Computed values

| Crystal | Space group | Case | Method | Remark | Calculated E_gap [eV] | expt. |
|---|---|---|---|---|---|---|
| tetragonal lithium thiogallate (LiGaS2) | #122 | - | DFT-HSE06 | - | 4.3 | LiGaS2 (Pna21): band gap 4.15 eV |
| tetragonal Ga2AgLiSe4 | #82 | - | DFT (LDA) | - | 1.1 | Li0.5Ag0.5GaSe2 (alloy, I-42d): band gap 2.2 eV |
| hexagonal CuNiPdY3Si3 | #174 | -1.2% biaxial strain in the (0001) plane | HISS | - | 0.0 | - |
| monoclinic Pt2Pd2Rh | #12 | - | DFT-PBEsol | - | 0.0 | - |
| calcium ferrite-type CaAl2O4 | - | at 4 GPa | DFT-HSE06 | - | 6.8 | - |
| monoclinic InAl2Cu4BS8 | #5 | +0.5% biaxial strain in the (001) plane | DFT-HSE06 | - | 2.7 | - |
| monoclinic Al3In3As4P2 | #8 | at 0.5 GPa | evGW@r2SCAN | - | 1.9 | - |
| hexagonal LaSH | #187 | at 3 GPa | WC | - | 1.9 | - |
| MgGaSiN3 | Cc | - | DFT-r2SCAN | - | 4.1 | - |
| orthorhombic NbCs3Se2Te2 | #42 | - | HISS | - | 2.6 | - |
| trigonal W2SSeTe2 | #156 | - | DFT-r2SCAN | - | 0.3 | - |
| rhombohedral BiGaZn2O6 | #146 | - | PBEsol+D3(BJ) | doubtful: the gap is so narrow that the bands may be crossed or inverted | 0.1 | - |
| tetragonal Cd2Au2ScY | #123 | - | DFT-HSE06 | - | 0.0 | - |
| rhombohedral InAuO2 | #166 | on the lattice of AgInO2 | DFT (LDA) | - | 0.0 | - |
| orthorhombic Sc6S2OSe6 | #44 | -1.2% biaxial strain in the (001) plane | DFT-HSE06 | - | 3.3 | - |
| triclinic C23H25NO4 | #2 | at 2 GPa | HSE06+D3(BJ) | doubtful: the cell isn't fully relaxed | 2.6 | - |
| tetragonal Cr2LaSi2 | #139 | - | DFT-HSE06 | not the ground state | 0.0 | - |
| orthorhombic Sn2Cu2AuNi3 | #38 | +1% uniaxial strain along [001] | DFT-PBEsol | - | 0.0 | - |
| rhombohedral Al3CrCd2O8 | #166 | +3.38% shear strain between [11-20] and [0001] | DFT-HSE06 | - | 4.1 | - |
| hexagonal Ni3Ge | #194 | - | DFT (LDA) | - | 0.0 | - |
| triclinic Ga2K2IBr5 | #1 | - | DFT-PBEsol | - | 0.8 | - |
| monoclinic Sc8Te3Se9 | #5 | +3% biaxial strain in the (010) plane | DFT-HSE06 | - | 1.3 | - |
| beta-NaFeO2-type zinc germanium nitride | - | +2% uniaxial strain along [001] | RS-DDH | - | 3.1 | unstrained ZnGeN2 (Pna21): band gap 3.4 eV (photoluminescence) |
| trigonal PtRh2Cd6 | #164 | - | DFT-HSE06 | - | 0.0 | - |
| cubic perovskite NiTlF3 | - | - | DFT-HSE06 | - | 4.4 | - |
| trigonal IrGe4 | #152 | -1% uniaxial strain along [11-20] | DFT-HSE06 | - | 0.0 | - |
| tetragonal Pd3Y2Zn | #123 | +2% biaxial strain in the (001) plane | DFT (LDA) | - | 0.0 | - |
| rhombohedral C3H12AlN | #160 | at 1 GPa | HSE06+D3 | - | 6.8 | - |
| orthorhombic AgCNS | - | +1% uniaxial strain along [001] | AM05 | - | 2.6 | AgCNS (C2/c): band gap 3.4 eV (powder, nanostructure, diffuse reflectance) |
| orthorhombic WMoV2S8 | #25 | on the lattice of Ta2MoWS8 | DFT (LDA) | - | 0.0 | - |
| monoclinic C6H5AsO3 | #11 | at 1 GPa | HSE06+D3 | - | 3.1 | - |
| rhombohedral InB4N2As3 | #160 | - | r2SCAN+rVV10 | - | 0.0 | - |